DFT results

PBE run on TiNbN2 [P-6m2] finished: atomic volume = 10.3 Å^3/atom
rVV10 run on ordered MoSe0.5Te1.5 [P3m1] finished: atomic volume = 25.2 Å^3/atom
PBEsol run on Ni3CoSi8 [C2/m], (100)-plane biaxial strain: +2% finished: atomic volume = 13.2 Å^3/atom
PBE+D3 run on ordered AlAs0.5Sb0.5 [P3m1] finished: atomic volume = 26.3 Å^3/atom
SevenNet-l3i5 (machine-learned potential) run on CsCl-type CdTm [Pm-3m] finished: atomic volume = 25.4 Å^3/atom; vs measured: volume 24.21 Å³/atom (diffraction)
PBE run on TmVO4 [I41/amd], +2% uniaxial strain along [110] finished: atomic volume = 13.5 Å^3/atom; vs measured: unstrained TmVO4 (I41/amd): volume 12.66 Å³/atom (diffraction)
PET-OMat-S (machine-learned potential) run on Al3Ga3As5Sb [P3m1], (0001)-plane biaxial strain: +1% finished: atomic volume = 25.0 Å^3/atom
r2SCAN run on cubic perovskite SnBaO3 finished: atomic volume = 14.1 Å^3/atom; vs measured: volume 13.87 Å³/atom (diffraction)
PBEsol run on AlGa2PAs2 [I-4m2] finished: atomic volume = 21.9 Å^3/atom
MACE-MPA-0 (machine-learned potential) run on As [Pm-3m] finished: atomic volume = 20.2 Å^3/atom; vs measured: As (R-3m): volume 21.53 Å³/atom (diffraction)
WC run on TiO2 [P42/nmc] finished: atomic volume = 9.7 Å^3/atom; vs measured: TiO2 (P42/mnm): volume 10.38 Å³/atom (diffraction)
PBE run on ordered IrGe0.25Si0.75 [Pm] finished: atomic volume = 14.9 Å^3/atom
PET-OMat-S (machine-learned potential) run on Y2Al5BN8 [P3m1] finished: atomic volume = 11.8 Å^3/atom
MACE-MPA-0 (machine-learned potential) run on ordered CdSe0.25Te0.75 [I-42m] finished: atomic volume = 35.0 Å^3/atom
GFN1-xTB (tight binding) run on BiTe [P63/mmc], hexagonal wurtzite as starting point finished: atomic volume = 38.7 Å^3/atom; vs measured: BiTe (P-3m1): volume 33.89 Å³/atom (diffraction)
PBEsol run on NbTaAgLiO6 [R3], uniaxial [1-100] strain of -1% finished: atomic volume = 11.4 Å^3/atom
PBE run on NiPt3Ge2Si2 [Pm], (001)-plane biaxial strain: -1.5% finished: atomic volume = 15.2 Å^3/atom
SCAN run on HfTiO4 [P-4m2] finished: atomic volume = 10.3 Å^3/atom
LDA run on L10 FeNi [P4/mmm], (110)-plane biaxial strain: +3% finished: atomic volume = 10.5 Å^3/atom; vs measured: unstrained FeNi (P4/mmm): volume 11.49 Å³/atom (diffraction)
PBE run on cubic SnCaO3 finished: atomic volume = 13.5 Å^3/atom; vs measured: volume 10.97 Å³/atom (diffraction)
PET-OMat-S (machine-learned potential) run on cubic PbZrO3 [Pm-3m] finished: atomic volume = 14.7 Å^3/atom; vs measured: PbZrO3 (Pbam): volume 14.27 Å³/atom (100 K, diffraction)
PBE run on ordered Ta1.5Nb0.5O5 [Pmm2], uniaxial [001] strain of +4.5% finished: atomic volume = 13.0 Å^3/atom
PBEsol run on ordered Ba0.5Sr0.5TiO3 [P4/mmm], uniaxial [100] strain of +1.2% finished: atomic volume = 12.2 Å^3/atom
MACE-MPA-0 (machine-learned potential) run on BiLiSe3 [R-3c] (remark: doubtful: it relaxed to a cell whose proportions differ from the given one's by over 8%) finished: atomic volume = 26.0 Å^3/atom